Computed values

Experiment gives Pd2Lu7Te2 (Imm2) a volume of 25.34 Å³/atom (diffraction).
Q: What does r²SCAN+rVV10 give for Pd2Lu7Te2 in Imm2?
A: The volume is 25.0 Å3/atom.

Task: estimate the r²SCAN+rVV10 result for LaAsO3 in Pm-3m.
Answer: volume 13.3 Å3/atom

Q: What does r²SCAN give for PbBaBr3Cl in P2_1/m?
A: The volume is 31.1 Å3/atom.

Q: What does vdW-DF-cx give for SnCaBaS4 in I-4?
A: The volume is 27.8 Å3/atom.

Q: What does r²SCAN give for InBi2S4Cl in C2/m?
A: The volume is 24.2 Å3/atom.

Q: What does r²SCAN give for WHfB2 in Amm2?
A: The volume is 11.4 Å3/atom.

Task: estimate the r²SCAN result for GaNbRu2 in I4/mmm.
Answer: volume 14.6 Å3/atom

Task: estimate the r²SCAN+D4 result for H3OGeCl3 in R3.
Answer: volume 20.6 Å3/atom

Task: estimate the r²SCAN+U result for Ti2CoBaO6 in Pmmm.
Answer: volume 12.5 Å3/atom

Q: What does r²SCAN+rVV10 give for MgTeCl6 in P-31m?
A: The volume is 26.7 Å3/atom.

Task: estimate the r²SCAN result for TaCuCl6 in R3.
Answer: volume 25.1 Å3/atom

Task: estimate the r²SCAN result for YSb2O4I in P4/mmm.
Answer: volume 17.4 Å3/atom

Experiment gives Na2GeO3 (Cmc21) a volume of 13.78 Å³/atom (diffraction).
Task: estimate the r²SCAN result for Na2GeO3 in Cmc21.
Answer: volume 13.7 Å3/atom

In the lab, LuSF (R-3m) shows a volume of 18.72 Å³/atom (diffraction).
Q: What does r²SCAN give for LuSF in P4/nmm?
A: The volume is 15.4 Å3/atom.

Measurements on NbLaBa2O6 (C2/m) find a volume of 15.61 Å³/atom (300 K, diffraction).
Q: What does r²SCAN give for NbLaBa2O6 in C2/m?
A: The volume is 16.2 Å3/atom.

Task: estimate the r²SCAN result for Zn3S3O8 in C2.
Answer: volume 14.5 Å3/atom